Compound	Space group	Case	measured	Method	Remark	Result
TaVI$_6$	P-31m	-	-	HSE	-	calculated energy band gap 0.89 eV
Zn$_3$Te$_2$Se	Cc	O at an interstitial site (O$_{\mathrm{i}}$)	-	r2SCAN+rVV10	-	E$_{bind}$ (single O interstitial) 0.43 eV; excess volume of the cell with one added O atom over the pristine cell 10.8 Å³; Δμ$_{tot}$ of the cell upon incorporation of a single O atom 0.00 Bohr magnetons
K$_2$Te$_2$O$_5$	P2$_1$/c	ion: Li, by: interstitial, directions: 1	-	r2SCAN (on a learned potential's structures, which DFT didn't relax again where its forces were small, with any size correction from that potential's own relaxations)	-	lowest energy barrier for long-range migration of interstitial Li 0.47 eV
(01-13)-oriented Sc$_2$C surface	P-3m1	-	-	r2SCAN+rVV10	-	specific surface energy 1.43 J m⁻²
(0001)-oriented Fe$_2$Si surface	P-3m1	-	-	the study of adsorption in BEEF-vdW (on RPBE's structures)	-	standard deviation of the oxygen adsorption energy over the BEEF-vdW ensemble 0.19 eV
(213)-oriented PdAu$_3$ surface	I4/mmm	-	-	RPBE	-	vacuum work function 4.97 eV
ZrTa$_2$C$_2$	Immm	-	-	r²SCAN	-	degree of elongation of the equilibrium particle shape 1.01; particle flatness (Wulff model) 1.06; surface area fraction of the dominant form on the equilibrium crystal shape 58 %; weighted surface energy of the Wulff shape 2.31 J m⁻²; ΔE$_f$ (5 nm particle) -0.485 eV per atom; Wadell sphericity of the Wulff polyhedron 0.85
TeSe$_4$	Cc	Sb-on-Te substitution (Sb$_{\mathrm{Te}}$)	-	r2SCAN+rVV10, against HSE06's band edges	-	energy separation between the deepest defect level and the nearest band edge 0.20 eV; donor level below the CBM 1.15 eV; dopant acceptor ionization energy E$_A$ − E$_V$ 0.20 eV
ZnSe	P6$_3$mc	-	ZnSe (F-43m): electron mass 0.17 m_e	r2SCAN+rVV10	-	electron DOS mass 0.13 m₀; hole density-of-states effective mass 1.62 m₀; closest approach in energy of the next band to the lowest conduction band in the vicinity of the CBM 0.59 eV; electron effective mass in the lightest direction 0.13 m₀; maximum directional electron effective mass 0.13 m₀; absolute CBM offset between spin channels 0.00 eV
(210)-oriented ZrPtSi surface	Pnma	-	-	the study of adsorption in BEEF-vdW (on RPBE's structures)	-	standard deviation of the oxygen adsorption energy over the BEEF-vdW ensemble 0.28 eV; σ(E$_{ads}$) of OOH from the BEEF-vdW ensemble 0.35 eV; standard deviation of E$_{ads}$(O) − E$_{ads}$(OOH) over the BEEF-vdW ensemble 0.26 eV
Mg$_2$AsN$_3$	Cmc2$_1$	-	-	r2SCAN+rVV10	-	volume per atom 11.9 Å³ per atom
SrMg$_4$Ga$_2$	Cmmm	N at an interstitial site (N$_{\mathrm{i}}$)	-	r²SCAN	-	E$_{bind}$ (single N interstitial) 1.22 eV; excess volume of the cell with one added N atom over the pristine cell 0.7 Å³; Δμ$_{tot}$ of the cell upon incorporation of a single N atom 0.00 Bohr magnetons
(101)-oriented LaIn$_5$ surface	Immm	-	-	r²SCAN	perhaps lowered by a distortion	specific surface energy 0.65 J m⁻²
Lu$_2$B$_4$O$_9$	P-1	-	-	r2SCAN+rVV10	-	total magnetic moment per atom 0.00 μ_B/atom
ZrTiAl	P63/mmc	(10-10) surface	-	r²SCAN	-	specific surface energy 1.97 J m⁻²
LiHfAl$_6$	Fm-3m	-	-	r²SCAN	-	calculated energy band gap 0.00 eV
Ba$_2$Zn(PO$_4$)$_2$	C2/m	-	-	G0W0@r2SCAN	-	calculated E$_g$^G₀W₀ 6.67 eV
Ca$_2$Pt$_3$O$_8$	R-3m	gap: HSE06, wavelength: 589, thickness: 500	-	an independent-particle absorption spectrum with spin-orbit coupling (r2SCAN, with HSE06's shift)	-	calculated absorption onset offset E$_{onset}$ − E$_g$ including SOC 0.34 eV; real part of the complex refractive index at 589 nm including spin-orbit effects 2.28; double refraction at a wavelength of 589 nm with spin-orbit effects included 0.237
cubic SrZrO$_3$	Pm-3m	-	-	r²SCAN	-	electronic contribution to the dielectric constant from r2SCAN 4.20
HfVAs	Pnma	-	-	r²SCAN	-	formation energy from the elements -0.90 eV per atom
KNb$_6$S$_8$	P-3	-	-	r²SCAN	-	calculated energy band gap 0.00 eV
(201)-oriented Pd$_6$CuSn$_2$ surface	P4$_2$/mnm	-	-	r²SCAN	-	specific surface energy 1.38 J m⁻²
LiCuIn$_2$Te$_4$	I-4	-	-	r2SCAN+rVV10	-	calculated energy band gap 1.02 eV
Yb$_2$InGe$_2$	P4/mbm	-	-	r2SCAN+rVV10	-	formation energy from the elements -0.76 eV per atom